First-principles data

compound, symmetry, system, functional, remark, result, expt.
Ba2TiSnO6, P4/mmm, -, rigid-ion Morse (force field), -, cell volume per atom 13.4 Å^3/atom, -
rhombohedral Al2PSb, R3m, "ε = -3% along [0001], all other strain components zero", GLLB-SC, doubtful, electron band mass 0.35 mₑ, -
monoclinic RuFeTe4, P2/m, -, LDA, -, formation energy -0.32 eV atom⁻¹, -
TiO2-II, Pbcn, +0.5% uniaxial strain along [001], Buckingham (force field), -, "strain energy Es 0.216 meV/atom; uniaxial stress (+ tensile, − compressive) 1.380 GPa", -
orthorhombic Nb3AsP2, Imm2, [100] axis strained uniaxially by -1%, PBE, -, "strain energy Es 1.210 meV/atom; uniaxial stress (+ tensile, − compressive) -2.128 GPa", -
hexagonal EuCd4Zn, P-62m, -, PBE+U, -, lattice parameter along the a axis 10.67 Å; unit cell dimension c 4.415 Å, -
Mg2ZnO3, P-3m1, +1% biaxial strain in the (0001) plane, PBEsol, -, static relative permittivity 14.7, -
hexagonal RuGe, P6_3/mmc, NiAs-type before relaxation, PBE, doubtful, Fermi velocity averaged over the Fermi surface 1.975 10⁵ m/s, -
LaPt2Si2, I4/mmm, -, r2SCAN+D3(BJ)-ATM, -, density of states N(E) averaged over approximately EF ± 0.2 eV 0.551 states/eV per atom, -
rhombohedral GaAlN2, R3m, +1% (11-20) biaxial strain, PET-MAD-S 1.6 (machine-learned potential), -, cell volume per atom 11.1 Å^3/atom, -
rhombohedral In2GaAl2Sb5, R3m, -, PBE, -, lowest zone-center optical phonon frequency (negative if imaginary) 26.97 cm-1, -
rhombohedral InSbNi2O6, R3, -3% (0001) biaxial strain, PBEsol, -, strain along the (0001) plane normal 3.569 %, -
tetragonal Tl2NiZrTe4, I-42m, -, LDA, -, density of states N(E) averaged over approximately EF ± 0.2 eV 1.037 states/eV per atom; spin polarisation of the electronic states near the Fermi level -5.54 %; largest local magnetic moment (spin contribution) 0.234 μB, -
Sc2InN3, P-3m1, -, PBEsol, -, lattice parameter along the a axis 3.222 Å; unit cell dimension c 7.779 Å; mass per unit volume 5.860 g/cc; nearest-neighbor distance averaged over all atoms 2.250 Å, -
BaH2, P42/mnm, -, r2SCAN, -, formation energy -0.46 eV atom⁻¹, "BaH2 (Pnma): formation enthalpy = -179 kJ/mol, or -0.618 eV/atom (298 K)"
cubic K2AuMnF6, Fm-3m, same cell size and shape as K2AgMnF6, PBEsol, -, density of states N(E) averaged over approximately EF ± 0.2 eV 0.133 states/eV per atom; spin polarisation of the electronic states near the Fermi level 100 %; largest local magnetic moment (spin contribution) 3.328 μB, -
AsSI, Pnma, -2% biaxial strain in the (001) plane, r2SCAN+D3(BJ), -, lattice parameter along the a axis 8.337 Å; unit cell dimension b 3.782 Å; unit cell dimension c 10.18 Å; mass per unit volume 4.840 g/cc; nearest-neighbor distance averaged over all atoms 2.487 Å; minimum first-shell distance around As 2.270 Å, -
trigonal CdCuO2, P3m1, [0001] axis strained uniaxially by +2.4%, RPBE+D3, -, density of states N(E) averaged over approximately EF ± 0.2 eV 0.626 states/eV per atom; spin polarisation of the electronic states near the Fermi level -35.03 %; largest local magnetic moment (spin contribution) 0.489 μB, -
trigonal Sb4NI, P3m1, -, LDA, doubtful, density of states N(E) averaged over approximately EF ± 0.4 eV 0.397 states/eV per atom, -
cubic MnFeCr4S8, F-43m, [110] axis strained uniaxially by -3%, PBE, not the ground state, largest local magnetic moment (spin contribution) 4.155 μB, -
hexagonal Mg2Co, P6_222, -, MACE-MPA-0 (machine-learned potential), -, formation energy 0.03 eV atom⁻¹, -
LiBiO3, R-3, -, PBEsol, -, static relative permittivity 14.1, -
BaFe4Sb12, Im-3, -, RPBE, -, largest local magnetic moment (spin contribution) 0.645 μB, -
CaNi4O8, R-3m, -, vdW-DF, -, density of states N(E) averaged over approximately EF ± 0.4 eV 0.500 states/eV per atom; spin polarisation of the electronic states near the Fermi level 45.33 %; largest local magnetic moment (spin contribution) 1.228 μB, -
WMo2ReS8, Pmm2, -0.75% uniaxial strain along [001], PBE+D3(BJ), -, lattice parameter along the a axis 3.142 Å; unit cell dimension b 12.08 Å; unit cell dimension c 5.416 Å; mass per unit volume 6.611 g/cc; nearest-neighbor distance averaged over all atoms 2.392 Å; minimum first-shell distance around W 2.395 Å, -
tetragonal PbTiO3, P4mm, -, rVV10, -, cell volume per atom 13.5 Å^3/atom, "volume = 12.68 Å³/atom (298 K, diffraction)"
orthorhombic VCoB3, Cmcm, -, PBE, -, lattice parameter along the a axis 3.009 Å; unit cell dimension b 17.48 Å; unit cell dimension c 2.978 Å, "a = 3.04, b = 17.55, c = 2.98 Å (diffraction, on the paper's own axes)"
rhombohedral CSi3, R3m, -, PBE, -, cell volume per atom 14.8 Å^3/atom, -
tetragonal trimolybdenum phosphide, I-42m, "(001)-plane biaxial strain: -3.6%, cell clamped out of plane", PBEsol, -, density of states N(E) averaged over approximately EF ± 0.4 eV 0.625 states/eV per atom; strain energy Es 82.68 meV/atom; average of the two in-plane principal stresses (tension taken as positive) -27.88 GPa, -
orthorhombic zirconium germanate, Cmmm, [100] axis strained uniaxially by +2%, PBEsol, -, lattice parameter along the a axis 6.668 Å; unit cell dimension b 6.687 Å; unit cell dimension c 3.032 Å; mass per unit volume 5.597 g/cc; nearest-neighbor distance averaged over all atoms 1.959 Å; minimum first-shell distance around O 1.931 Å, -
monoclinic VPtTe4, P2/m, -, r2SCAN+rVV10, -, magnetic moment per atom 0.30 μB/atom, -
L12 LuAl3, -, same cell size and shape as LuGa3, rev-vdW-DF2, -, density of states N(E) averaged over approximately EF ± 0.2 eV 0.336 states/eV per atom; polycrystalline shear modulus in the Voigt-Reuss-Hill approximation 62.22 GPa; aggregate Young's modulus Y (VRH) 146.9 GPa; elastic constant C11 158.8 GPa; elastic constant C12 35.53 GPa; elastic constant C44 62.60 GPa, -